## NbRuNiAl [I-4m2]
SOGGA results
near-Fermi-level density of states (DOS, window half-width ≈ 0.4 eV): 0.704 states/eV per atom

## CoAl12 [Im-3], (001) surface, 7.4 Å film
HSE06 results
remark: doubtful: it includes the strain energy of another functional's geometry
specific surface energy: 1.03 J/m²

## TiSnS4 [P222_1, #17]
DD-RSH-CAM results
calculated largest energy gap near the Fermi level: 3.039 eV
calculated E_LUMO − E_HOMO: 3.039 eV

## ZrTiSi2(100) [Pmn2_1, #31], 7.4 Å slab
r2SCAN results
near-Fermi-level density of states (DOS, window half-width ≈ 0.2 eV): 0.544 states/eV per atom

## Heusler HfNi2Al(110), 10.6 Å slab
PBEsol results
specific surface energy: 1.96 J/m²

## SnSi3CGe3(11-20) [R3m, #160], 7.6 Å slab
PBEsol results
near-Fermi-level density of states (DOS, window half-width ≈ 0.2 eV): 0.242 states/eV per atom

## FeCo4 [P-3m1, #164]
MS0 results
near-Fermi-level density of states (DOS, window half-width ≈ 0.4 eV): 0.681 states/eV per atom
degree of spin polarisation around E_F: -53.92 %
largest local spin magnetic moment μ_spin: 2.681 μ_B

## ScZrN [P3m1], C substituting for N, 1 in 9
rVV10 results
near-Fermi-level density of states (DOS, window half-width ≈ 0.4 eV): 0.791 states/eV per atom

## SnGe2Si2(100) [C2/m, #12], H-capped slab of thickness 10.1 Å
LDA results
electron affinity (EA): 3.96 eV

## Ca2Mg4Zn, (0001)-oriented film, ca. 15 Å thick, in the ordered crystal's own setting
r2SCAN results
electron work function: 3.80 eV

## Pb2Ti4O9F2 [C2/m]
r2SCAN results
calculated largest energy gap near the Fermi level: 2.727 eV
calculated E_LUMO − E_HOMO: 2.727 eV
experiment: band gap = 3.0 eV (powder, UV-visible diffuse reflectance)

## Sc5Ag4Zn [P4/mmm], (110) surface, 9.5 Å film
HSE06 results
remark: doubtful: it includes the strain energy of another functional's geometry
specific surface energy: 1.29 J/m²

## Hf2Cr3Mn [R-3m], Zr substituting for Hf, 1 in 8
WC results
near-Fermi-level density of states (DOS, window half-width ≈ 0.4 eV): 0.852 states/eV per atom

## Ca6ZrSe8 [Fm-3m, #225], neutral Se-site vacancy (5-fold site), 30 atoms/cell
LDA results
remark: doubtful
total spin magnetic moment of the cell: 0.000 μ_B

## RbScS2(11-20) [R-3m, #166], 11.4 Å slab
WC results
calculated bandgap energy: 1.79 eV

## SrCuSn2, (001) film, about 9 Å thick, with Al for the outermost Sn
HSE06 results
near-Fermi-level density of states (DOS, window half-width ≈ 0.2 eV): 0.321 states/eV per atom

## KScIn2Br6 [R3, #146], Cd incorporated on the In sublattice (site 2 of 2), 1 of 6 replaced
r2SCAN results
a: 7.837 Å
c-axis lattice parameter: 19.99 Å
doped-site bond distance d_avg, averaged over the 6 nearest neighbours: 3.132 Å
lattice volume change on a per-atom basis: -0.926 %

## PbZnS2 [P3m1, #156], neutral Pb-site vacancy (4-fold site), 32 atoms/cell
LDA results
remark: doubtful
total spin magnetic moment of the cell: 0.444 μ_B
largest local spin magnetic moment μ_spin: 0.148 μ_B

## PdCu2(001) [I4/mmm, #139], 4.5 Å slab
HSE06 results
near-Fermi-level density of states (DOS, window half-width ≈ 0.2 eV): 0.234 states/eV per atom

## BaPd6Sb4 [P-6m2], neutral Sb-on-Pd antisite (6-fold site), 33-atom cell, from the pure elements
r2SCAN results
defect formation energy: 1.56 eV

## Ti3WAl2 [P4/mmm, #123], Mo incorporated on the W sublattice, 1 of 4 replaced
r2SCAN results
substitutional energy: -0.26 eV

## Au3Ag [P-6m2], (11-20) surface, 7.1 Å film
r2SCAN results
specific surface energy: 1.07 J/m²

## TmPd2Si2 [I4/mmm]
PBEsol results
a: 4.095 Å
c-axis lattice parameter: 9.912 Å
ρ_calc: 8.753 g/cc
mean NN distance: 2.526 Å
minimum atomic pair distance r_min: 2.321 Å
experiment: a = 4.098, c = 9.882 Å

## RuRh2(11-20) [P-3m1, #164], 4.0 Å slab
optB86b-vdW results
calculated bandgap energy: 0.00 eV